Calculated properties

## Ba2V3O8(OH) [P21/m]
r²SCAN+U results
calculated E_g (direct): 1.68 eV

## YN [P6₃/mmc]
HSE06 results
calculated E_g (direct): 1.96 eV
experimental value: YN (Fm-3m): smallest direct gap = 1.45 eV (powder, optical absorption edge)

## SrAgSF [P4/nmm]
HSE06 results
calculated E_g (direct): 2.32 eV

## Zn₂GeSiAs₄ [I-4]
HSE06 results
calculated E_g (direct): 1.52 eV

## Zr₂Se₃S₃ [Pm]
HSE06 results
calculated E_g (direct): 1.34 eV
calculated E_g^SOC: 1.21 eV

## dolomite-type SrSn(BO₃)₂
HSE06 results
calculated E_g (direct): 6.29 eV
calculated E_g^SOC: 5.77 eV

## GeAsSe [Pnna]
HSE06 results
calculated E_g (direct): 2.38 eV

## tetragonal KN3 [I4/mcm]
HSE06 results
calculated E_g (direct): 5.53 eV

## Ca₂PbSiN₄ [I-42m]
HSE06 results
calculated E_g (direct): 1.66 eV

## double perovskite Ba₂ZnWO₆
HSE06 results
calculated E_g (direct): 4.56 eV
calculated E_g^SOC: 4.46 eV

## BaSnS3 [Pnma]
HSE06+D3 results
calculated E_g (direct): 1.97 eV
D_calc: 5.00 g/cm³
E_hull (compound itself excluded from the hull): -31 meV per atom
experimental value: BaSnS3 (monoclinic): density = 4.14 g/cm³ (experimental)

## Bi₄Ti₃O₁₂ [I4/mmm]
HSE06 results
calculated E_g (direct): 3.66 eV

## Mg₅TeSe₄ [I-4m2]
HSEsol results
calculated E_g (direct): 2.90 eV
calculated E_g^SOC: 2.64 eV
D_calc: 3.45 g/cm³
E_hull (compound itself excluded from the hull): 36 meV per atom

## KOH [Cmc2₁]
r²SCAN+rVV10 results
calculated E_g (direct): 4.62 eV

## α-Sr₃(PO₄)₂ [R-3m]
HSE06 results
calculated E_g (direct): 7.61 eV

## NaCaIrH6 [F-43m]
HSE06 results
calculated E_g (direct): 4.84 eV

## MgCdSi₂P₄ [I-4]
HSE06 results
calculated E_g (direct): 2.12 eV
calculated E_g^SOC: 2.11 eV

## GdAgTe₂ [P-42₁m]
HSE06 results
calculated E_g (direct): 1.55 eV
D_calc: 7.07 g/cm³
E_hull (compound itself excluded from the hull): -2 meV per atom
experimental value: GdAgTe2 (tetragonal, GdAgTe2 type): density = 7.02 g/cm³ (X-ray)

## chalcopyrite-type ZnGeP₂
HSE06 results
calculated E_g (direct): 2.04 eV
calculated E_g^SOC: 1.87 eV
experimental value: smallest direct gap = 2.37 eV (chalcopyrite, 300 K, A transition, pseudodirect material), band gap = 2.2 eV (chalcopyrite, 0 K, direct)

## Li₄(OH)₃Br [P2₁/m]
HSE06 results
calculated E_g (direct): 6.19 eV

## CuCd2GaTe4 [I-42m]
HSE06 results
calculated E_g (direct): 1.34 eV

## LiSi2N3 [Cmc21]
HSE06 results
calculated E_g (direct): 6.98 eV

## Li₂PbO₃ [C2/c]
HSE06 results
calculated E_g (direct): 2.48 eV

## In₄SnO₇ [Pmn2₁]
HSE06 results
calculated E_g (direct): 2.90 eV
calculated E_g^SOC: 2.04 eV